DFT results

| Compound | Symmetry | Method | Result | experiment |
|---|---|---|---|---|
| L12 Pt₃Y | - | vdW-DF3-opt2 | lattice constant a 4.094 Å | a = 4.069 Å (X-ray diffraction) |
| monoclinic AuAgTe₄ | P2/c, #13 | OFR2 | lattice constant a 8.890 Å; lattice constant b 4.461 Å; lattice constant c 10.159 Å; cell angle β 124.16 degrees | b = 4.478 Å (X-ray structure refinement, on the paper's own axes) |
| Na2Mg(CO3)2 | R-3 | optB86b-vdW | lattice constant a 4.954 Å; lattice constant c 16.299 Å | a = 4.946, c = 16.422 Å (diffraction) |
| zinc-blende CdTe | F-43m | revPBE | lattice constant a 6.691 Å | a = 6.481 Å (cubic) |